1. Sr₂Au₃Si (space group Pmm2): HSE06 volume per atom 25 Å³ per atom
2. Au₂GeTe₃ (space group Cmc2₁), using the Au₂SiTe₃ cell parameters: r2SCAN+D3(BJ) (remark: without LO-TO splitting) maximum zone-center phonon frequency (no LO-TO splitting) 245 cm^-1
3. Zr₂VIn₃ (space group R3̄m): PET-OMat-S (machine-learned potential) enthalpy of formation 0.0 eV atom⁻¹
4. TiPdAl (space group P6₃/mmc): SCAN+rVV10 calculated energy band gap 0.0 eV
5. Ga₅AlN₆ (space group Cmmm), biaxial ε∥ = +2%, (001) plane: MS-B86bl strain energy 8.308 meV atom⁻¹, half-trace of the in-plane stress tensor (compression negative) 6.208 GPa
6. MnPtNi₄ (space group Cmmm), -0.75% axial strain in the [100] direction: PBEsol net spin moment 1.0 μB/atom
7. BaGeSi (space group P-6m2): sX-LDA mean density of states in a window of roughly ±0.2 eV centred on EF 0.505 states/eV per atom
8. WPtNi2 (space group I-4m2): MACE-MPA-0 (machine-learned potential) enthalpy of formation -0.2 eV atom⁻¹
9. MgAg₂SiSe₄ (space group Pmn2₁): r²SCAN volume per atom 25 Å³ per atom
10. Li₂O (space group Fm3̄m), biaxial ε∥ = +2.4%, (110) plane: PET-MAD-S 1.6+D3(BJ) (machine-learned potential) volume per atom 8 Å³ per atom [measured: unstrained Li2O (Fm-3m): volume = 8.23 Å³/atom (diffraction)]
11. Y₃CoNi₂ (space group P4/mmm): MACE-MPA-0 (machine-learned potential) single-crystal elastic constant C44 27.86 GPa, νH 0.315, polycrystalline longitudinal sound velocity 4.518 km/s, aggregate shear-wave velocity VS 2.346 km/s, Debye characteristic temperature from elastic data 291.1 K
12. FrGaTe2 (space group P63/mmc): PBEsol mean density of states in a window of roughly ±0.2 eV centred on EF 0.255 states/eV per atom